{"formula": "Ir8SeO15", "sg": "R3", "xc": "r²SCAN", "lattice constant a [Å]": 7.157, "lattice constant c [Å]": 16.60}
{"formula": "Pd2Ge", "sg": "I4/mmm", "xc": "mBEEF", "density of states within about 0.4 eV of the Fermi level [states/eV per atom]": 0.341}
{"formula": "IrZrP", "sg": "P-62m", "case": "(10-10) slab, 16.6 Å thick", "xc": "HSE06", "remark": "doubtful: it includes the strain energy of another functional's geometry", "surface energy [J/m2]": 2.15}
{"formula": "In4S3Se3", "sg": "C2", "xc": "HSE06", "calculated smallest direct gap [eV]": 0.771}
{"formula": "SnPt8", "sg": "I4/mmm", "xc": "r²SCAN", "volume [Å³/atom]": 15.7}
{"formula": "SrPd2As3P", "sg": "Imm2", "xc": "GGA-PBEsol", "density of states within about 0.4 eV of the Fermi level [states/eV per atom]": 0.321, "shear modulus (Hill average) [GPa]": 18.30, "Young's modulus (Hill average) [GPa]": 51.17, "highest zone-centre vibration of the computed cell [cm⁻¹]": 394.0, "Poisson's ratio (Hill average)": 0.398, "longitudinal speed of sound in a polycrystal [km/s]": 4.219}
{"formula": "chalcopyrite AlAgS2", "case": "substitutional In impurity at the Ag site, sublattice concentration 1/8", "xc": "DD-r²SCANH", "remark": "doubtful", "calculated widest gap near the Fermi level [eV]": 1.690, "experimental value": "undoped AlAgS2 (I-42d): band gap = 3.13 eV (single crystal, room-temperature gap)"}
{"formula": "Al2ZnY8", "sg": "P-1", "case": "substitutional Sr impurity at the Y site (next to 2 Al, 10 Y and 1 Zn), sublattice concentration 1/24", "xc": "HSE06", "density of states within about 0.4 eV of the Fermi level [states/eV per atom]": 0.763}
{"formula": "ScGa4Al3N8", "sg": "Cm", "case": "Si substituting for Ga (site 4 of 4), 1 in 8", "xc": "HSE06", "remark": "doubtful: the moment doesn't fit the electron count, so bands are partly filled on this k-mesh", "calculated widest gap near the Fermi level [eV]": 3.625, "calculated gap between filled and empty levels [eV]": 0.000, "net spin moment of the cell [μB]": 0.750, "largest spin moment on one atom [μB]": 0.191}
{"formula": "Pb3Zr5O", "sg": "P63/mcm", "case": "substitutional Cl impurity at the O site, sublattice concentration 1/4", "xc": "BEEF-vdW", "remark": "doubtful: it includes the strain energy of another functional's geometry", "substitution energy [eV]": 2.89}
{"formula": "Y2CoZn", "sg": "Fm-3m", "case": "(110) surface, 12.0 Å film", "xc": "r²SCAN+rVV10", "density of states within about 0.2 eV of the Fermi level [states/eV per atom]": 0.822}
{"formula": "In6NiRh5", "sg": "P2/m", "xc": "HSE06", "remark": "doubtful: it includes the strain energy of another functional's geometry", "formation energy [eV/atom]": -0.57}